First-principles data

Q: What does DFT-PBEsol give for NaTaO3 in R3c?
A: The formation energy is -2.73 eV per atom.
When NaTaO3 (orthorhombic perovskite, Pnma) is measured, the formation enthalpy is -1378 kJ/mol (powder, 298 K, oxide melt solution calorimetry with thermochemical cycle).